| crystal | space group | case | theory | remark | result | expt. |
|---|---|---|---|---|---|---|
| chalcopyrite copper gallium selenide | - | (110) surface plane, 4.0 Å thick layer | GGA-PBE | - | E<sub>vac</sub> − E<sub>VBM</sub> 5.55 eV | - |
| Pb2SSe | R-3m | (11-20) surface, 8.5 Å film | LAK | doubtful: it includes the strain energy of another functional's geometry | γ<sub>surf</sub> 0.23 J m-2 | - |
| zinc-blende aluminum nitride | - | (110) surface plane, 9.3 Å thick layer | LAK | - | electron affinity (EA) 2.70 eV | AlN (P63mc): electron affinity 1.9 eV |
| HP3-silicon disulfide | - | (110) surface plane, 14.0 Å thick layer | GGA-PBE | - | electron affinity (EA) 4.30 eV | - |
| lead(II) fluoride | #92 | (001) surface plane, 10.0 Å thick layer | HSE06@PBE | - | theoretical min. direct gap 5.303 eV | bulk PbF2 (cubic, Fm-3m): band gap 5.0 eV |
| HfZrNbN<sub>3</sub> | #44 | (010) surface plane, 8.9 Å thick layer | optB88-vdW | - | work function Φ 2.79 eV | - |
| Sc<sub>2</sub>InCu<sub>3</sub>O<sub>6</sub> | #12 | - | GGA-PBEsol | - | average distance d<sub>avg</sub> from Sc to the 6 nearest atoms 2.119 Å; average distance d<sub>avg</sub> from In to the 6 nearest atoms 2.182 Å | - |
| Al<sub>4</sub>P<sub>3</sub>As | #160 | - | GGA-PBEsol | - | mean atomic volume 21.1 Å³/atom | - |
| YSc<sub>3</sub>InN<sub>5</sub> | #8 | - | r2SCAN+rVV10 | - | average electron effective mass 0.39 mₑ | - |
| β-copper mercury iodide | - | (101) surface plane, 11.1 Å thick layer | PET-OMat-S+D3(BJ) (machine-learned potential) | - | γ<sub>surf</sub> 0.26 J m-2 | - |
| LaBa<sub>2</sub>TaO<sub>6</sub> | #12 | - | GGA-PBEsol | - | ΔE<sub>f</sub> -3.17 eV/atom | - |
| TiS | P-6m2 | (11-20) surface, 9.7 Å film | GGA-PBEsol | - | density of electronic states g(E) within roughly 0.2 eV on either side of the Fermi level 0.901 states/eV per atom | - |
| Pb2SO | - | sheet | HSE | - | E<sub>vac</sub> − E<sub>VBM</sub> 4.74 eV | - |
| CuPt-ordered Ga2PAs | R3m | (11-20) surface, 4.0 Å film | GGA-PBE | - | E<sub>vac</sub> − E<sub>VBM</sub> 5.40 eV | - |
| PdSeS | #29 | (100) surface plane, 8.8 Å thick layer | GGA-PBEsol | - | electron affinity (EA) 4.68 eV | - |
| β-GaSe | P63/mmc | sheet, 1 layer | r2SCAN+D3(BJ) | - | electron affinity (EA) 3.49 eV | GaSe (phase not stated): electron affinity 3.35 eV |
| Ca<sub>2</sub>GaSb | #38 | (010) surface plane, 9.2 Å thick layer | PET-OMAD-S (machine-learned potential) | - | γ<sub>surf</sub> 0.74 J m-2 | - |
| Al<sub>2</sub>PAs | #156 | (11-20) surface plane, 6.0 Å thick layer | HSE06@PBE | - | theoretical E<sub>g</sub> 1.79 eV | - |
| copper thiochromite | #141 | platinum on the chromium site (PtCr), on 1 of 8 sublattice sites | GGA-PBEsol | - | substitutional energy 0.81 eV | - |
| baddeleyite-type hafnia | - | copper on the hafnium site (CuHf), on 1 of 8 sublattice sites | PW91 | - | cell spin magnetic moment 1.01 Bohr magnetons; maximum site-projected spin moment 0.376 Bohr magnetons | - |
| SrMgHfTiO<sub>6</sub> | #47 | - | LAK | doubtful | direction-averaged hole mass m<sub>h</sub> (harmonic mean) 1.389 mₑ | - |
| Ge<sub>3</sub>Sn | #164 | - | GGA-PBEsol | - | theoretical energy gap between occupied and unoccupied states 0.000 eV | - |
| tetragonal lanthanum dicarbide | - | (100) surface plane, 7.8 Å thick layer | MACE-MPA-0 (machine-learned potential) | - | γ<sub>surf</sub> 1.12 J m-2 | - |
| Sr<sub>2</sub>HfTiO<sub>6</sub> | #87 | - | GGA-PBE | - | mean atomic volume 13.1 Å³/atom | - |
| B2 CoAl | Pm-3m | (110) surface, 7.9 Å film | WC | - | density of electronic states g(E) within roughly 0.2 eV on either side of the Fermi level 0.675 states/eV per atom | - |
| β-Sn | I41/amd | (001) surface, 6.3 Å film | GGA-PBEsol | - | theoretical E<sub>g</sub> 0.00 eV | bulk Sn (I41/amd): band gap 0 eV (a metal, no gap) |
| ZnCdO<sub>2</sub> | #123 | (110) surface plane, 9.0 Å thick layer | LDA+U | doubtful: it includes the strain energy of another functional's geometry | γ<sub>surf</sub> 0.62 J m-2 | - |
| cubic Y2O3 | Ia-3 | neutral Y vacancy (site 1 of 2), 40-atom cell | WC | - | cell spin magnetic moment 3 Bohr magnetons; maximum site-projected spin moment 0.373 Bohr magnetons | - |
| Rb2NaFeF6 | Fm-3m | - | PBEsol+U | - | maximum site-projected spin moment 4.044 Bohr magnetons | - |
| cerium dioxide | #141 | (100) surface plane, 8.5 Å thick layer | HSE | - | electron affinity (EA) 2.62 eV | CeO2 (Fm-3m): electron affinity 4 eV (from conduction band minimum versus vacuum) |
| HfTaB<sub>2</sub> | #123 | (110) surface plane, 4.7 Å thick layer | PET-OMAD-S (machine-learned potential) | - | γ<sub>surf</sub> 2.22 J m-2 | - |
| rhombohedral antimony triselenide | - | two-dimensional crystal, 3-layer-thick film | DFT-LDA | - | E<sub>vac</sub> − E<sub>VBM</sub> 5.36 eV | Sb2Se3 (orthorhombic, Pbnm setting, Pnma): ionisation energy 5.13 eV ((100) face, XPS valence band edge and secondary electron cut-off) |